{"compound": "orthorhombic NbMo2Si6", "space_group": "C222", "system": "+2% biaxial strain parallel to (001)", "method": "GGA-PBEsol", "lowest Γ-point phonon frequency excluding acoustic modes (imaginary reported as negative) [cm⁻¹]": 173.6}
{"compound": "chalcopyrite CuBSe2", "system": "-1.5% uniaxial strain parallel to [110]", "method": "GGA-PBEsol", "remark": "without LO-TO splitting", "highest phonon wavenumber at q = 0 (without LO–TO splitting) [cm⁻¹]": 591}
{"compound": "orthorhombic ordered KCuSe0.25S0.75", "space_group": "Imm2", "system": "+2.4% biaxial strain parallel to (010)", "method": "GGA-PBEsol", "remark": "without LO-TO splitting", "highest phonon wavenumber at q = 0 (without LO–TO splitting) [cm⁻¹]": 287}
{"compound": "YCuZnAl2", "space_group": "I4mm", "method": "GGA-PBEsol", "lowest Γ-point phonon frequency excluding acoustic modes (imaginary reported as negative) [cm⁻¹]": 119.5, "phonon resistivity ρ_ph perpendicular to c at T = 300 K [μΩ-cm]": 9.747, "300 K lattice-scattering resistivity along c [μΩ-cm]": 12.04, "electron-phonon coupling constant λ": 0.280, "mean free path of electrons at 300 K [nm]": 12.02}
{"compound": "B2 RhAl", "space_group": "Pm-3m", "system": "-1% biaxial strain in the (110) plane", "method": "HSE06 hybrid DFT", "electronic density of states near the Fermi level (within about 0.2 eV) [states/eV per atom]": 0.170, "Fermi-surface average of v_F [10⁵ m/s]": 8.012, "elastic strain energy [meV atom⁻¹]": 3.441, "mean in-plane stress σ_∥ (positive = tensile) [GPa]": -4.416}
{"compound": "tetragonal CaPtAl", "space_group": "P4/nmm", "method": "r2SCAN+SOC", "cell volume per atom [Å3/atom]": 21, "experimental value": "CaPtAl (Pnma): volume = 19.82 Å³/atom (293 K, diffraction)"}
{"compound": "Fe3MnB2", "space_group": "Fmm2", "method": "r2SCAN meta-GGA", "electronic density of states near the Fermi level (within about 0.2 eV) [states/eV per atom]": 0.511, "spin polarization ratio near the Fermi energy [%]": -22.59, "maximum site-projected spin moment [Bohr magnetons]": 2.724}
{"compound": "Sr4PBiO", "space_group": "I4mm", "method": "optB86b-vdW", "remark": "doubtful: it includes the strain energy of another functional's geometry", "formation enthalpy [eV/atom]": -1.6}
{"compound": "HfOsCoGa", "space_group": "F-43m", "method": "PET-OMat-S (machine-learned potential)", "lowest Γ-point phonon frequency excluding acoustic modes (imaginary reported as negative) [cm⁻¹]": 171.2}
{"compound": "orthorhombic CsLiAuBi", "space_group": "Ama2", "method": "GGA-PBEsol", "lowest Γ-point phonon frequency excluding acoustic modes (imaginary reported as negative) [cm⁻¹]": 16.48}
{"compound": "Ge6S3Se2Te", "space_group": "C2/m", "method": "r2SCAN meta-GGA", "⟨d⟩ from the Ge site to its 6 NNs [angstrom]": 2.857}
{"compound": "cubic MgZrMn4", "space_group": "F-43m", "method": "r2SCAN meta-GGA", "cell volume per atom [Å3/atom]": 13}